Sm3Rh4Sn13 (Pm-3n): theory against experiment

Volume: calculated: r²SCAN 22.91 Å³/atom | expt.: 22.51 Å³/atom (diffraction)